{"formula": "GaAlP2", "case": "(11-20)-oriented slab, about 8 Å thick ({110} on the underlying cubic axes), with N for the outermost P", "xc": "vdW-DF", "electron affinity [eV]": 4.75}
{"formula": "CoNiSi4", "sg": "#12", "case": "(100) surface plane, 12.3 Å film", "xc": "GGA-PBEsol", "work function [eV]": 4.92}
{"formula": "Ta2O2F3", "sg": "#15", "case": "neutral vacant fluorine site (Va_F) (site 1 of 2), 28-atom cell, from the pure elements", "xc": "SevenNet-l3i5 (machine-learned potential)", "energy of formation [eV]": 5.57}
{"formula": "cubic cesium lead bromide", "sg": "#221", "xc": "HSE06@PBE", "computed band gap [eV]": 2.14}
{"formula": "CoNiGeSi", "sg": "#4", "case": "(100) surface plane, 13.7 Å film", "xc": "GGA-PBEsol", "work function [eV]": 4.75}
{"formula": "orthorhombic tridymite (silica)", "sg": "#20", "case": "neutral vacant silicon site (Va_Si), 36-atom cell, Si-rich", "xc": "r²SCAN", "remark": "doubtful: it includes the strain energy of another functional's geometry", "energy of formation [eV]": 15.84}
{"formula": "ZnTe (zinc telluride)", "sg": "#216", "case": "(110) surface plane, 10.9 Å film", "xc": "LDA", "electron affinity [eV]": 3.39, "measured": "ZnTe (F-43m): electron affinity = 3.53 eV"}
{"formula": "HfTi2TaSi8", "sg": "Pm", "case": "Mg substituting for Ti (site 2 of 2), 1 in 4", "xc": "GGA-PBEsol", "DOS within ~0.4 eV of EF [states/eV per atom]": 0.313}
{"formula": "Zr2SiGeO8", "sg": "#47", "xc": "r²SCAN", "hole effective mass (harmonic mean over directions) [m0]": 2.458}
{"formula": "PbSi2N4", "sg": "#122", "case": "antimony substitutional on lead (Sb_Pb), 1 in 4", "xc": "LAK", "remark": "doubtful", "net μ_spin per cell [Bohr magnetons]": 0.001, "maximum spin magnetic moment on a single atom [Bohr magnetons]": 0.000}
{"formula": "SnGeSi4N8", "sg": "Pm", "case": "neutral N vacancy (site 1 of 8), 28-atom cell", "xc": "GGA-PBEsol", "average outward displacement of the defect's nearest neighbors [Å]": -0.097, "maximum host-atom displacement Δr_max [Å]": 0.575}
{"formula": "GeSb2Se4", "sg": "#160", "case": "nanosheet, 1 layer", "xc": "RPBE", "remark": "doubtful", "ionization energy [eV]": 5.68}
{"formula": "BaSrZr2O6", "sg": "#107", "xc": "MACE-MPA-0+D3(BJ) (machine-learned potential)", "volume per atom [Å^3/atom]": 14.9}
{"formula": "CoPd", "sg": "#187", "case": "(11-20) surface plane, 8.0 Å film", "xc": "GGA-PBEsol", "work function [eV]": 4.69}
{"formula": "IrPtO4", "sg": "#113", "xc": "MACE-MPA-0 (machine-learned potential)", "remark": "without LO-TO splitting", "maximum zone-center phonon frequency (no LO-TO splitting) [1/cm]": 631}
{"formula": "Cs2SiF6 (cesium hexafluorosilicate)", "sg": "#225", "case": "(110) surface plane, 6.3 Å film", "xc": "GGA-PBEsol", "electron affinity [eV]": 1.22}
{"formula": "3R-tungsten disulfide", "sg": "#160", "case": "nanosheet, 1 layer", "xc": "MACE-MPA-0+D3(BJ) (machine-learned potential)", "cleavage energy [J/m²]": 0.54}
{"formula": "CsKBr2", "sg": "#164", "case": "(11-20) surface plane, 4.7 Å film", "xc": "HSE06@PBE", "computed band gap [eV]": 5.45}
{"formula": "Pb2SSe", "sg": "#166", "case": "(11-20) surface plane, 6.5 Å film", "xc": "GGA-PBE", "work function [eV]": 4.34}
{"formula": "ZrMo2 Laves phase", "xc": "revTPSS", "DOS within ~0.4 eV of EF [states/eV per atom]": 0.625}
{"formula": "InGaAl2O6", "sg": "#8", "xc": "AM05", "remark": "doubtful", "hole effective mass (harmonic mean over directions) [m0]": 0.949}
{"formula": "K2HgO2", "sg": "I4/mmm", "case": "(100) surface, 5.8 Å film", "xc": "GGA-PBEsol", "average distance from each atom to its closest neighbor [Å]": 2.163, "extent of the slab's atomic coordinates along the surface normal [Å]": 3.980, "minimum interatomic distance [Å]": 1.975}
{"formula": "zinc-blende GaAs", "sg": "F-43m", "case": "(110) surface, 6.0 Å film", "xc": "GGA-PBE", "computed band gap [eV]": 0.22, "measured": "bulk GaAs (F-43m): band gap = 1.5 eV (0 K)"}
{"formula": "α-Al2O3", "sg": "R-3c", "case": "Ga substituting for Al, 1 in 16", "xc": "r²SCAN", "a-axis lattice constant [Å]": 4.772, "unit cell dimension c [Å]": 13.02, "avg. dopant–NN distance (6 neighbors) [Å]": 1.977, "lattice volume change on a per-atom basis [%]": 0.914}
{"formula": "K2S", "sg": "Fm-3m", "case": "(111) surface, 12.7 Å film", "xc": "LDA", "computed band gap [eV]": 2.01}
{"formula": "InGaSe2", "sg": "#186", "case": "nanosheet, 2 layers", "xc": "PBE+D3(BJ)", "remark": "doubtful", "ionization energy [eV]": 5.76}
{"formula": "MnCuZn2", "sg": "#123", "xc": "GGA-PBE", "bulk elastic modulus [GPa]": 111}
{"formula": "θ-tantalum nitride", "case": "(11-20) surface plane, 10.2 Å film", "xc": "r²SCAN", "work function [eV]": 4.57, "measured": "TaN (phase not stated): work function = 4.3 eV (film, approximate, gate metal)"}
{"formula": "CuP2 (copper diphosphide)", "sg": "#14", "case": "silver substitutional on copper (Ag_Cu), 1 in 8", "xc": "HSE", "computed max. energy gap near EF [eV]": 1.446, "computed gap between the highest occupied and lowest unoccupied levels [eV]": 1.446, "measured": "undoped CuP2 (P21/c): band gap = 1.55 eV (optical absorption edge at room temperature)"}
{"formula": "Al5GaN6", "sg": "#157", "case": "(10-10) surface plane, 9.4 Å film", "xc": "HSE06@PBE", "electron affinity [eV]": 2.66}
{"formula": "In3GaSe3S", "sg": "#156", "case": "tellurium substitutional on sulfur (Te_S), 1 in 4", "xc": "PBE+D3(BJ)", "a-axis lattice constant [Å]": 3.946, "unit cell dimension c [Å]": 16.76, "avg. dopant–NN distance (3 neighbors) [Å]": 2.805, "lattice volume change on a per-atom basis [%]": 2.473}
{"formula": "BP (boron phosphide)", "sg": "#194", "case": "nanosheet, 1 layer", "xc": "LDA", "ionization energy [eV]": 5.27}